Computed values

formula & symmetry & case & functional & remark & highest phonon wavenumber at q = 0 (without LO–TO splitting) [cm-1] & experimental value \\
\hline
Al$_{2}$InN$_{4}$Sc & P3m1 & - & PBE & without LO-TO splitting & 736 & - \\
rutile (O$_{2}$Ti) & - & (001) plane strained biaxially by +1.5%, remaining dimensions unchanged & GFN1-xTB (tight binding) & without LO-TO splitting & 633 & unstrained O2Ti (rutile, P42/mnm): highest zone-centre phonon = 826 cm⁻¹ (Raman-active B2g mode) \\
GaInN$_{2}$ & R-3m & - & PBEsol & without LO-TO splitting & 563 & - \\
TaW$_{2}$ & Fmmm & (001) biaxial strain, ε = +0.75% & r2SCAN & without LO-TO splitting & 194 & - \\
Mo$_{2}$NbSi$_{4}$Ta & Pmmm & - & PET-MAD-S 1.6 (machine-learned potential) & without LO-TO splitting & 382 & - \\
SSeSn & - & freestanding sheet, biaxial strain ε$_{∥}$ = -1.2% & PBEsol & without LO-TO splitting & 334 & - \\
Sn2GeSi & Pmm2 & - & GFN1-xTB (tight binding) & without LO-TO splitting & 345 & - \\
ScGe2TaO6 & Fm-3m & - & PBE & without LO-TO splitting & 882 & - \\
Pt$_{2}$Si & I4/mmm & +1.5% [001] uniaxial strain & CHGNet 0.3.0 (machine-learned potential) & without LO-TO splitting & 224 & - \\
CNNbZr & P4/mmm & -1.5% [001] uniaxial strain & CHGNet 0.3.0 (machine-learned potential) & without LO-TO splitting & 497 & - \\
PdTe2 & Pa-3 & - & PBEsol & without LO-TO splitting & 170 & - \\
Ni2AgCuIn2 & Amm2 & - & MACE-MPA-0 (machine-learned potential) & without LO-TO splitting & 225 & - \\
cubic NTa & - & - & PET-MAD-S 1.6 (machine-learned potential) & without LO-TO splitting & 401 & - \\
BaLaLi10 & Pmmm & - & PET-MAD-S 1.6 (machine-learned potential) & doubtful: it relaxed to a cell whose proportions differ from the given one's by over 8%; without LO-TO splitting & 326 & - \\
Ag$_{2}$AlO$_{4}$Sc & P-3m1 & - & r2SCAN & without LO-TO splitting & 730 & - \\
CdO$_{2}$Sn & P4mm & - & SevenNet-l3i5+D3(BJ) (machine-learned potential) & doubtful: it relaxed to a cell whose proportions differ from the given one's by over 8%; without LO-TO splitting & 404 & - \\
RbKAu2 & Fm-3m & - & PBE & without LO-TO splitting & 92 & - \\
Ag$_{2}$GeMgTe$_{4}$ & I-4 & - & PET-MAD-S 1.6 (machine-learned potential) & without LO-TO splitting & 256 & - \\
Ge$_{3}$Si & P-6m2 & - & MACE-MPA-0 (machine-learned potential) & without LO-TO splitting & 392 & - \\
AlSb & Cmcm & -1.5% [010] uniaxial strain & PBE & without LO-TO splitting & 243 & unstrained AlSb (F-43m): highest zone-centre phonon = 319 cm⁻¹ (infrared reststrahlen reflectivity) \\
Al2PAs & Pmn21 & - & PBEsol+D3(BJ) & without LO-TO splitting & 440 & - \\
rock-salt SbSn & - & - & r2SCAN & without LO-TO splitting & 70 & - \\
hcp Ru & P63/mmc & -1.2% biaxial strain in the (11-20) plane & PBEsol & without LO-TO splitting & 291 & - \\
Se$_{2}$Ta & - & freestanding sheet, uniaxial strain of -0.75% parallel to the shortest primitive vector & r2SCAN & without LO-TO splitting & 261 & - \\